DFT results

- AlPO4 (space group Cmcm): DFT-LDA volume 9.4 Å³ per atom [lab value: AlPO4 (P3121): volume = 12.89 Å³/atom (diffraction)]